Calculated properties

r2SCAN run on NbWMo2C2Si2 (P3m1), superlattice period 1 + 1 finished: computed energy gap = 0.00 eV
B3LYP run on Pb2SeTe (R-3m) finished: computed energy gap = 1.48 eV [experiment: PbSe0.5Te0.5 (alloy, Fm-3m): band gap 0.3 eV (300 K, optical gap)]